DFT results

Task: estimate the DFT-r2SCAN result for L12 AgCu3 (-1% biaxial strain parallel to (001)).
Answer: density of states within about 0.2 eV of the Fermi level 0.266 states/eV per atom, energy relative to the unstrained cell 1.559 meV/atom and mean in-plane stress, positive in tension -1.737 GPa

Q: What does DFT-PBEsol give for a sheet of In2SeS (uniaxial strain of +2% in the sheet plane, transverse to the shortest primitive vector)?
A: The ionization energy is 6.12 eV.

Q: What does DFT (LDA) give for Mg2CaSb2 (space group P-3m1) (-0.75% biaxial strain parallel to (0001))?
A: The computed smallest direct gap is 1.494 eV.

Q: What does PBE+D3(BJ) give for Ge3Si3N8 (space group R-3m) (+1% biaxial strain parallel to (0001))?
A: The computed smallest direct gap is 2.696 eV.

Task: estimate the revPBE result for ZrHfC2 (space group R-3m) (under +5.4% shear between [0001] and [1-100]).
Answer: density of states within about 0.2 eV of the Fermi level 0.138 states/eV per atom

In the lab, unstrained Si3N4 (P63/m) shows a Young's modulus of 310 GPa (ceramic, hot-pressed, Si3N4 > 95%). In the lab, unstrained Si3N4 (phase not stated) shows a shear modulus of 122 GPa (ceramic, hot-pressed, ultrasonic pulse).
Task: estimate the DFT-PBEsol result for Si3N4 (space group Fd-3m) (on the lattice of Ge3N4).
Answer: shear modulus (Hill average) 161.2 GPa, Young's modulus (Hill average) 338.7 GPa, elastic constant C11 255.3 GPa, elastic constant C12 60.61 GPa and elastic constant C44 226.1 GPa

As measured, CdS (F-43m) has a highest zone-centre phonon of 246 cm⁻¹ (film, 4.1 nm, 100 K, in situ resonant Raman).
Task: estimate the DFT-PBEsol result for CdS (space group P63mc) (remark: without LO-TO splitting).
Answer: highest zone-center phonon 296 cm⁻¹

Task: estimate the SevenNet-0 (machine-learned potential) result for VPd3Ni2SiGe2 (space group Pm) (-1.2% biaxial strain in the (001) plane) (remark: doubtful: it relaxed to a cell whose proportions differ from the given one's by over 8%).
Answer: volume 13.7 Å³ per atom

Task: estimate the DFT-PBEsol result for a sheet of TiBr3 (+0.75% uniaxial strain along a shortest lattice vector).
Answer: density of states within about 0.2 eV of the Fermi level 0.542 states/eV per atom, spin polarisation near the Fermi level 99.84 %, largest spin moment on one atom 0.779 μB, energy relative to the unstrained cell 0.232 meV/atom and uniaxial stress, positive in tension 0.212 N/m

Q: What does PET-OMat-S (machine-learned potential) give for VCuSSe (space group Pmm2) (-0.5% biaxial strain parallel to (001))?
A: The energy relative to the unstrained cell is 0.174 meV/atom and the mean in-plane stress, positive in tension is -0.268 GPa.

Q: What does SevenNet-0 (machine-learned potential) give for Si4GeC2Sn (space group Pm) (+1.5% biaxial strain parallel to (100))?
A: The volume is 16.4 Å³ per atom.

Task: estimate the DFT-r2SCAN result for SnHf2GeO8 (space group Immm) (+1% biaxial strain parallel to (100)).
Answer: volume 11.8 Å³ per atom

When Ta2O5 (α (tetragonal)) is measured, the density is 8.37 g/cm³ (296 K).
Task: estimate the DFT (LDA) result for Ta2O5 (space group Pmm2).
Answer: lattice constant a 3.813 Å, lattice constant b 7.243 Å, lattice constant c 6.160 Å, density 8.626 g/cm³, mean distance to the nearest neighbour 1.925 Å and shortest distance from O to its first shell of neighbours 1.912 Å

Task: estimate the DFT-PBE result for a sheet of GaTe (under an in-plane biaxial strain of +1.5%).
Answer: computed band gap 1.46 eV

Q: What does DFT-r2SCAN give for GaAlPSb (space group Pmm2) (-1% biaxial strain in the (010) plane)?
A: The computed smallest direct gap is 0.736 eV.

Task: estimate the DFT-PBE result for CuAuCsCl3 (space group Ama2).
Answer: density 4.329 g/cm³, mean distance to the nearest neighbour 2.548 Å, lattice constant a 5.932 Å, lattice constant b 14.01 Å, lattice constant c 9.224 Å and mean distance from the Cl site to its first shell of neighbours 2.623 Å

Q: What does DFT-PBEsol give for GaInY2O6 (space group R3)?
A: The density is 5.983 g/cm³, the mean distance to the nearest neighbour is 2.077 Å, the lattice constant a is 5.494 Å, the lattice constant c is 14.60 Å and the mean distance from the Y site to its 6 nearest neighbours is 2.262 Å.

Task: estimate the DFT-PBEsol result for hexagonal La2O3 (+0.75% biaxial strain parallel to (0001)).
Answer: energy relative to the unstrained cell 1.204 meV/atom and mean in-plane stress, positive in tension 1.709 GPa

Q: What does DFT-r2SCAN give for TiSiCSn (space group Pmm2)?
A: The magnetic moment is 0.38 μB per atom.

Task: estimate the DFT-PBE result for Pd3Co5Si2Ge2 (space group Pmm2) (at 4.5 GPa).
Answer: density of states within about 0.4 eV of the Fermi level 0.767 states/eV per atom, spin polarisation near the Fermi level -16.81 % and largest spin moment on one atom 0.594 μB

Task: estimate the DFT-PBE result for HfZrGeTiO8 (space group I-4).
Answer: formation energy -2.93 eV per atom

Task: estimate the DFT (LDA) result for Zn6SeTe5 (space group Cmmm) (remark: doubtful: it includes the strain energy of another functional's geometry).
Answer: formation energy -0.15 eV per atom

Q: What does DFT (LDA) give for Co5Ru3 (space group Pmm2)?
A: The volume is 11.0 Å³ per atom.

Q: What does DFT (LDA) give for Al3Ga2InN6 (space group Cm)?
A: The electron effective mass is 0.24 electron masses.

Task: estimate the DFT-r2SCAN result for NbInO4 (space group P-4m2) (at 6 GPa).
Answer: hole mass (harmonic mean over directions) 1.481 m_e

Task: estimate the DFT-PBE result for tetragonal ZrSrO3 (uniaxial strain ε = -0.8% along [001]) (remark: doubtful).
Answer: hole mass (harmonic mean over directions) 2.463 m_e

Task: estimate the PW91 result for Sc2BiTiO6 (space group R32) (remark: doubtful).
Answer: density of states within about 0.2 eV of the Fermi level 0.257 states/eV per atom and spin polarisation near the Fermi level 11.71 %

Task: estimate the DFT-PBEsol result for Bi2Ag2S3Te3 (space group Cm).
Answer: volume 28.0 Å³ per atom

Task: estimate the PET-OMat-S+D3(BJ) (machine-learned potential) result for Na2HCl (space group R-3m).
Answer: elastic constant C44 18.65 GPa, Poisson's ratio (Hill average) 0.227, longitudinal speed of sound in a polycrystal 5.021 km/s, transverse speed of sound in a polycrystal 2.983 km/s and elastic Debye temperature 376.6 K

Task: estimate the PW91 result for V3In3N8 (space group P-6).
Answer: computed smallest direct gap 0.812 eV

Q: What does GFN1-xTB (tight binding) give for Co3RuSi8 (space group C2/m)?
A: The shear modulus (Hill average) is 33.76 GPa and the Young's modulus (Hill average) is 94.70 GPa.

Task: estimate the SevenNet-l3i5 (machine-learned potential) result for ScBN2 (space group P3m1).
Answer: elastic constant C11 182.9 GPa, elastic constant C12 194.4 GPa, elastic constant C13 109.2 GPa, elastic constant C33 324.1 GPa and elastic constant C44 -56.14 GPa